Computed values

1. mackinawite (iron(II) sulfide) (P4/nmm, No. 129): rVV10 volume 16 Å³/atom [measured: volume 16.98 Å³/atom (diffraction)]
2. Ga2Al3P3As2 (Cm), -3% biaxial strain in the (100) plane: GGA-PBE first-shell Al bond distance (max.) 2.456 angstrom, strain along the (100) plane normal 1.966 %
3. cubic perovskite strontium stannate, under 3 GPa pressure: GW (G₀W₀@PBE) computed bandgap energy 2.7 eV [measured: SrSnO3 (perovskite, Pnma) at ambient pressure: optical gap 4.06 eV]
4. Pt2 S1 Se3 (P2/m, No. 10): GGA-PBE density of states within about 0.4 eV of the Fermi energy 0.228 states/eV per atom